- InGaAlAs3 (P3m1): GFN1-xTB (tight binding) incompressibility 60 GPa
- SrCaAuAs (F-43m): MACE-MPA-0 (machine-learned potential) mean atomic volume 26 A^3/atom
- Mn3Ge (I4/mmm): GGA-PBEsol (remark: not the ground state; without LO-TO splitting) highest Γ-point phonon frequency 319 cm-1
- La2WN4 (Fddd): r²SCAN+D3(BJ) computed energy gap 1.9 eV
- Sc2Ga2AlN5 (R3m), at the lattice parameters of In2Ga2AlN5: HSE06 computed minimum direct energy gap 3.363 eV
- CuAl2Se4 (P-42m): GGA-PBEsol (remark: without LO-TO splitting) highest Γ-point phonon frequency 395 cm-1
- Fe5Ga (Cmmm), +0.8% biaxial strain in the (001) plane: r²SCAN a 4.013 angstrom, b 12.00 angstrom, lattice parameter c 3.028 angstrom, calculated density 7.950 g/cm^3, avg. NN distance r_NN 2.490 angstrom, minimum first-shell distance around Ga 2.514 angstrom
- InGaPAs (P3m1): GGA-PBEsol (remark: without LO-TO splitting) highest Γ-point phonon frequency 337 cm-1
- In2S (Cmcm): GGA-PBEsol mean atomic volume 24 A^3/atom
- Sc5In (P-62m): optB86b-vdW mean atomic volume 23 A^3/atom
- Zr2S3Te (Pm): r²SCAN+D3(BJ) mean atomic volume 25 A^3/atom
- FrAu3SeS (Cm): GGA-PBEsol direction-averaged optical dielectric constant 6.241, n_avg (long-wavelength limit, mean over directions) 2.498
- Ti3In (I4/mmm), under uniaxial strain of +2% in the [001] direction: r²SCAN electronic density of states near the Fermi level (within about 0.2 eV) 0.801 states/eV per atom, mean magnitude of the group velocity on the Fermi surface 2.773 10⁵ m/s, energy relative to the unstrained structure 2.717 meV per atom, σ_uniaxial (tensile > 0) 2.627 GPa
- SnGe7 (R3): GGA-PBEsol (remark: without LO-TO splitting) highest Γ-point phonon frequency 255 cm-1; vs experiment: Ge0.875Sn0.125 (alloy, diamond cubic, biaxially strained, Fd-3m): highest zone-centre phonon = 295 cm⁻¹ (film, 125 K, Raman spectroscopy)
- Na2SrBiF (P4/mmm): r²SCANh computed minimum direct energy gap 1.425 eV
- alpha-ZrSi (Pnma): r²SCAN electronic density of states near the Fermi level (within about 0.2 eV) 0.237 states/eV per atom, Hill-averaged shear modulus G_H 99.15 GPa, Young's modulus (Voigt–Reuss–Hill average) 243.5 GPa, structural energy difference relative to the Cmcm form -1.02 meV per atom, Poisson's ratio ν_H in the Hill approximation 0.228, v_L (polycrystal) 7.081 km s⁻¹
- SrNi2Cd (R-3m): LDA (remark: doubtful) mean magnitude of the group velocity on the Fermi surface 5.029 10⁵ m/s
- In2Sb2Te5Se (Pm): BEEF-vdW formation enthalpy -0.2 eV per atom
- Cs2NaLiMn2Te4 (C222): r²SCAN+rVV10 (remark: not the ground state) mean atomic volume 33 A^3/atom
- BaGaBi (P3m1): r²SCAN (remark: without LO-TO splitting) highest Γ-point phonon frequency 148 cm-1
- Ba2CaNbO6 (C2/m), under uniaxial strain of -1.5% in the [100] direction: MS-PBEl electronic density of states near the Fermi level (within about 0.2 eV) 0.914 states/eV per atom
- MgYZnGe2 (P3m1): GGA-PBEsol c33 101.3 GPa, c44 30.79 GPa, direction-averaged Drude plasma frequency 4.806 eV, in-plane Drude plasma frequency 4.751 eV, Drude plasma frequency for light polarized along c 4.913 eV, product of resistivity and electron mean free path, averaged over directions 15.03 10⁻¹⁶ Ω m²
- wolframite-type NiMoO4, under uniaxial strain of -2.4% in the [100] direction: PET-OMat-S (machine-learned potential) (remark: not the ground state) mean atomic volume 11 A^3/atom
- CrFe2ScN (P4/mmm): PBEsol+DMFT maximum dynamically screened moment of a d shell in the paramagnetic state 1.774 μ_B, largest instantaneous d-electron local moment 2.576 μ_B
- TaAu3Zn2 (P4/mmm): GGA-PBEsol (remark: without LO-TO splitting) highest Γ-point phonon frequency 169 cm-1
- Sr2In2O5 (I-42m): LDA computed energy gap 1.5 eV
- Ra2AsI (R-3m): DD-r²SCANH computed minimum direct energy gap 2.457 eV
- LaLu3O6 (Pmn21): r²SCAN calculated density 9.742 g/cm^3, avg. NN distance r_NN 2.261 angstrom, a 3.300 angstrom, b 5.965 angstrom, lattice parameter c 13.16 angstrom, average nearest-neighbor distance around La (CN = 6) 2.482 angstrom
- Al2PSb (P3m1), under uniaxial strain of -1.5% in the [11-20] direction: r²SCAN (remark: without LO-TO splitting) highest Γ-point phonon frequency 420 cm-1
- Pb2H2O2ClBr (P3m1): HSE06+BSE index of refraction at 589 nm (excitons included) 2.443
- MgZrN2 (R-3m): GGA-PBEsol wavenumber of the lowest-lying optical phonon at the Brillouin zone centre (negative if imaginary) 169.2 cm-1, average lattice thermal conductivity at 300 K 17.15 W m-1 K-1, κ_lat ⊥ c at 300 K 19.84 W m-1 K-1, c-axis lattice thermal conductivity at 300 K 11.77 W m-1 K-1, orientation-averaged phonon thermal conductivity at 300 K for isotopically pure material 17.83 W m-1 K-1
- BeZnTe2 (P-4m2): r²SCAN computed energy gap 2.1 eV